Computed values

According to revPBE, ordered Li2AuSi0.5Sn0.5 (space group R3m) has a D(E) averaged from about 0.2 eV below to about 0.2 eV above EF of 0.263 states/eV per atom.
At the GGA-PBEsol level, ordered Al0.5In0.5N (space group Cm) (-0.75% (001) biaxial strain) (remark: doubtful) shows an average electronic part of the relative permittivity of 6.159 and an isotropically averaged refractive index n(λ → ∞) of 2.482.
According to HSE, Pd2FeNiO4 (space group C2/m) has a maximum atom-resolved spin moment of 1.341 μ_B.
At the rev-vdW-DF2 level, ordered HgCl0.5I0.5 (space group I4mm) (remark: without LO-TO splitting) shows a maximum zone-center phonon frequency (no LO-TO splitting) of 229 cm^-1.
According to GGA-PBE, NiAs-type barium oxide (+1% biaxial (0001) strain at constant perpendicular cell length) (remark: doubtful) has a static εr of 35.5. In experiments on unstrained BaO (Fm-3m), the static permittivity is 34 (at 248 and 333 K, 600 MHz).
At the DFT-LDA level, ordered Si2.5Sn0.5C2 (space group R3m) (20 GPa) shows a D(E) averaged from about 0.2 eV below to about 0.2 eV above EF of 0.261 states/eV per atom.
According to GGA-PBEsol, LiPtF6 (space group R-3) (+1.5% biaxial (0001) strain at constant perpendicular cell length) has a D(E) averaged from about 0.2 eV below to about 0.2 eV above EF of 0.977 states/eV per atom, an elastic strain energy of -0.418 meV atom⁻¹ and a direction-averaged in-plane stress σip (positive for tension) of 0.501 GPa.
According to DFT-LDA, Na2H2OS (space group Pm) (+0.8% uniaxial strain along [001]) has an elastic strain energy of 0.044 meV atom⁻¹ and a uniaxial normal stress (compression negative) of 0.188 GPa.
According to PBE+U, Ba3Nb2VO9 (space group P-3m1) has a magnetization M of 0.20 μ_B/atom.
According to GGA-PBE, rock-salt hafnium nitride has a V/N of 11.7 A^3/atom. As measured, HfN (Fm-3m) has a volume of 11.53 Å³/atom (diffraction).
At the GGA-PBEsol level, LiAgMgTe2 (space group C2/m) shows a D(E) averaged from about 0.2 eV below to about 0.2 eV above EF of 0.259 states/eV per atom.
At the PET-MAD-S 1.6 (machine-learned potential) level, TiMoN (space group I41md) (-1.2% uniaxial strain along [100]) shows a V/N of 12.0 A^3/atom.
At the DFT-LDA level, Ag3Cu2NiSn2 (space group Amm2) shows a D(E) averaged from about 0.2 eV below to about 0.2 eV above EF of 0.409 states/eV per atom.
According to SevenNet-l3i5 (machine-learned potential), Zr2HfTiO8 (space group P1) has a V/N of 11.7 A^3/atom.
According to DFT-LDA, NiAg11Sn3Sb (space group Pm) has a calculated electronic band gap of 0.00 eV.
According to DFT-LDA, Sc3GaO6 (space group R32) (R32 ordered phase, 50% dissimilar pairs) has a configurational energy (R3 ordering taken as zero) of 7.697 meV atom⁻¹.